{"compound": "GaCaGeH", "space_group": "P3m1", "method": "r2SCAN", "remark": "without LO-TO splitting", "top optical phonon [cm⁻¹]": 1248}
{"compound": "NbS2", "system": "freestanding sheet", "method": "PET-OMAD-S (machine-learned potential)", "remark": "without LO-TO splitting", "top optical phonon [cm⁻¹]": 386}
{"compound": "Co5Ga3Al2", "space_group": "R-3m", "method": "MACE-MPA-0 (machine-learned potential)", "remark": "without LO-TO splitting", "top optical phonon [cm⁻¹]": 313}
{"compound": "Al4NAs2Sb", "space_group": "R3m", "method": "MACE-MPA-0 (machine-learned potential)", "remark": "without LO-TO splitting", "top optical phonon [cm⁻¹]": 674}
{"compound": "zinc blende GaP", "system": "+0.8% (001) biaxial strain", "method": "PBE", "remark": "without LO-TO splitting", "top optical phonon [cm⁻¹]": 340, "experiment": "unstrained GaP (F-43m): highest zone-centre phonon 364.2 cm⁻¹ (far-infrared ellipsometry)"}
{"compound": "GaYPSb", "space_group": "Pmm2", "method": "PBEsol", "remark": "without LO-TO splitting", "top optical phonon [cm⁻¹]": 299}
{"compound": "ZrN", "space_group": "P63/mmc", "system": "under uniaxial strain of -2% in the [1-100] direction", "method": "SevenNet-l3i5 (machine-learned potential)", "remark": "without LO-TO splitting", "top optical phonon [cm⁻¹]": 742}
{"compound": "ordered CdBr1.5I0.5", "space_group": "P-6m2", "method": "LDA", "remark": "without LO-TO splitting", "top optical phonon [cm⁻¹]": 196}
{"compound": "ordered Ga0.5Al0.5As", "space_group": "P3m1", "method": "PBE+D3", "remark": "without LO-TO splitting", "top optical phonon [cm⁻¹]": 353}
{"compound": "BP", "space_group": "P-6m2", "system": "+2% biaxial (0001) strain at constant perpendicular cell length", "method": "rev-vdW-DF2", "remark": "without LO-TO splitting", "top optical phonon [cm⁻¹]": 895, "experiment": "unstrained BP (zinc blende, F-43m): highest zone-centre phonon 794 cm⁻¹ (300 K, Raman scattering)"}
{"compound": "TiSc3N4", "space_group": "Pm-3m", "method": "r2SCAN", "remark": "without LO-TO splitting", "top optical phonon [cm⁻¹]": 578}
{"compound": "Mg3ZnO4", "space_group": "Pm-3m", "method": "SevenNet-0 (machine-learned potential)", "remark": "without LO-TO splitting", "top optical phonon [cm⁻¹]": 467}
{"compound": "ordered Mg0.5Hg0.5O", "space_group": "P3m1", "method": "LDA", "remark": "without LO-TO splitting", "top optical phonon [cm⁻¹]": 604}
{"compound": "ordered In0.8Al0.2P", "space_group": "Cm", "method": "PET-MAD-S 1.6 (machine-learned potential)", "remark": "without LO-TO splitting", "top optical phonon [cm⁻¹]": 409}
{"compound": "TiS2", "space_group": "P-3m1", "method": "PBE+D3(BJ)", "remark": "without LO-TO splitting", "top optical phonon [cm⁻¹]": 383}
{"compound": "anatase (TiO2)", "system": "-2% (001) biaxial strain", "method": "r2SCAN+D3(BJ)", "remark": "without LO-TO splitting", "top optical phonon [cm⁻¹]": 684, "experiment": "unstrained TiO2 (anatase, I41/amd): highest zone-centre phonon 639 cm⁻¹ (powder, Raman)"}
{"compound": "wurtzite CuCl", "space_group": "P63mc", "system": "-0.5% biaxial strain in the (0001) plane", "method": "PW91", "remark": "without LO-TO splitting", "top optical phonon [cm⁻¹]": 247, "experiment": "unstrained CuCl (F-43m): highest zone-centre phonon 166 cm⁻¹ (4.2 K, inelastic neutron scattering)"}
{"compound": "ordered Zr0.5Hf0.5O2", "space_group": "P21/c", "system": "under uniaxial strain of -2.25% in the [001] direction", "method": "PBEsol", "remark": "without LO-TO splitting", "top optical phonon [cm⁻¹]": 784}
{"compound": "WNb", "space_group": "Pm-3m", "method": "PET-OMat-S (machine-learned potential)", "remark": "without LO-TO splitting", "top optical phonon [cm⁻¹]": 229}
{"compound": "AgIrMoTi", "space_group": "Pmm2", "method": "PET-OMat-S (machine-learned potential)", "remark": "without LO-TO splitting", "top optical phonon [cm⁻¹]": 248}
{"compound": "GaIn3SbP3", "space_group": "R3m", "system": "-1.5% biaxial (0001) strain at constant perpendicular cell length", "method": "PBE", "remark": "without LO-TO splitting", "top optical phonon [cm⁻¹]": 305}
{"compound": "PtSnS4", "space_group": "P3m1", "method": "PBE+D3(BJ)", "remark": "without LO-TO splitting", "top optical phonon [cm⁻¹]": 353}
{"compound": "TeO2", "space_group": "P43212", "method": "PET-MAD-S 1.6 (machine-learned potential)", "remark": "without LO-TO splitting", "top optical phonon [cm⁻¹]": 790, "experiment": "highest zone-centre phonon 784 cm⁻¹ (alpha-TeO2 tetragonal, single crystal, polarized Raman)"}
{"compound": "Sn3SiO8", "space_group": "Immm", "method": "revPBE", "remark": "without LO-TO splitting", "top optical phonon [cm⁻¹]": 747}
{"compound": "MoSi2-type AlAu2", "method": "r2SCAN", "remark": "without LO-TO splitting", "top optical phonon [cm⁻¹]": 193}
{"compound": "Al2PtTi", "space_group": "Pmc21", "method": "PET-OMat-S (machine-learned potential)", "remark": "without LO-TO splitting", "top optical phonon [cm⁻¹]": 353}
{"compound": "InGaPAs", "space_group": "Pmm2", "system": "+1.5% biaxial strain in the (001) plane", "method": "LDA", "remark": "without LO-TO splitting", "top optical phonon [cm⁻¹]": 321}
{"compound": "SnTiCa2O6", "space_group": "Pmm2", "method": "PBE", "remark": "without LO-TO splitting", "top optical phonon [cm⁻¹]": 757}
{"compound": "AgY6Mg", "space_group": "P-6m2", "method": "SevenNet-l3i5 (machine-learned potential)", "remark": "without LO-TO splitting", "top optical phonon [cm⁻¹]": 151}
{"compound": "CdHgPCl", "space_group": "Pmm2", "system": "-1.2% biaxial strain in the (010) plane", "method": "PBE", "remark": "without LO-TO splitting", "top optical phonon [cm⁻¹]": 362}
{"compound": "RbK2Mn2F7", "space_group": "I4/mmm", "system": "+1% biaxial strain in the (001) plane", "method": "PBE", "remark": "not the ground state; without LO-TO splitting", "top optical phonon [cm⁻¹]": 391}
{"compound": "MgTl2As2", "space_group": "R-3m", "method": "PBE+D3(BJ)", "remark": "doubtful; without LO-TO splitting", "top optical phonon [cm⁻¹]": 316}